Experiment gives Rb2Se (Fm-3m) at ambient pressure a volume of 42.97 Å³/atom (diffraction). According to r²SCAN, antifluorite Rb2Se (Fm-3m) (at 4 GPa) has a mean atomic volume of 36.5 Å³ per atom.
According to MEAM (force field), Mn2Fe3 (Fmmm) has a lowest Γ-point phonon frequency excluding acoustic modes (imaginary reported as negative) of 67.75 cm-1.
According to SevenNet-0 (machine-learned potential), CoRh3 (Cmmm) (remark: doubtful: it relaxed to a cell whose proportions differ from the given one's by over 8%) has an E_f of 0.13 eV/atom.
According to PET-OMat-S (machine-learned potential), ordered Sn0.0625Si0.4375Ge0.5 (P-4m2, no. 115) (at 2 GPa) has a mean atomic volume of 22.2 Å³ per atom.
At the PBEsol+D3 level, LiO2Sb (Pmma, no. 51) (+3% biaxial strain in the (001) plane) shows a calculated minimum direct band gap of 1.847 eV.
Experiment gives PbSnO3 (Fd-3m) at ambient pressure a volume of 15.39 Å³/atom (diffraction). According to PBEsol, cubic perovskite lead metastannate (at 8 GPa) has a mean atomic volume of 12.9 Å³ per atom.
At the PBEsol level, Ti2N2O (Cmc21) shows a calculated energy gap of 2.04 eV.
According to PBE, FeCo2Ni (P4/mmm) has an E_f of -0.03 eV/atom.
At the PET-OMAD-S (machine-learned potential) level, C7HfTa6 (Immm, no. 71) shows a G_H of 158.7 GPa, a VRH Young's modulus of 404.0 GPa, a Hill-averaged Poisson ratio of 0.273, a longitudinal sound velocity v_l (polycrystalline) of 5.935 km/s, a polycrystalline shear wave velocity of 3.318 km/s and a Debye temperature derived from elastic moduli of 493.1 K.
According to Tersoff (force field), ordered Si0.5Ge0.5 (Pmma, no. 51) has a G_H of 55.81 GPa and a VRH Young's modulus of 137.7 GPa.
According to MACE-MPA-0+D3(BJ) (machine-learned potential), Cd4ZnSe4Te (R3m) has an E_f of -0.52 eV/atom.
At the PBE+D3(BJ) level, S4TaW (P-6m2, no. 187) (+0.5% biaxial strain in the (0001) plane) shows a unit-cell edge length a of 3.242 Å, a c-axis length of 12.02 Å, a crystal density of 7.482 g/cm^3, a mean nearest-neighbour distance of 2.439 Å, a shortest S–X distance (X in the first shell) of 2.425 Å and a distance from sulfur to the furthest atom in its first coordination sphere of 2.453 Å.